First-principles data

| Compound | Space group | experiment | Functional | Volume [A^3/atom] |
|---|---|---|---|---|
| CuO (cupric oxide) | P4₂/mmc | CuO (C2/c): volume 10.13 Å³/atom (diffraction) | PW91 | 11.2 |